DFT results

Q: What does LDA give for CoTa (Pm-3m) (remark: not the ground state)?
A: The magnetic moment per atom is 0.00 μB/atom.

Q: What does PBEsol give for Mg3S2Te (P6_3mc)?
A: The compression modulus is 48 GPa.

Q: What does rMS-RPBEl give for LaPtAu2 (C2/c) (pressurized to 3 GPa)?
A: The V/N is 20.8 Å^3/atom.

Task: estimate the PBEsol+D3(BJ) result for AuZnInSe3 (Cc) (P1-ordered, unlike-pair fraction 71%) (remark: doubtful: it includes the strain energy of another functional's geometry).
Answer: energy relative to the ordered Cm structure -1.672 meV/atom

Task: estimate the TM result for IrNi3Si2 (P-6m2).
Answer: calculated VBM–CBM gap 0.00 eV

Task: estimate the PBEsol+D3(BJ) result for LiAlSiS4 (I-4).
Answer: electron effective mass m* 0.74 m_0

Q: What does HSE06 give for In3Ga4AlAs8 (Pm) (+2% biaxial strain in the (010) plane, other dimensions held)?
A: The calculated VBM–CBM gap is 0.40 eV.

Q: What does PBEsol give for SiSe2 (C2/c)?
A: The V/N is 25.4 Å^3/atom.
Experimentally, SiSe2 (Ibam) has a volume of 28.25 Å³/atom (diffraction).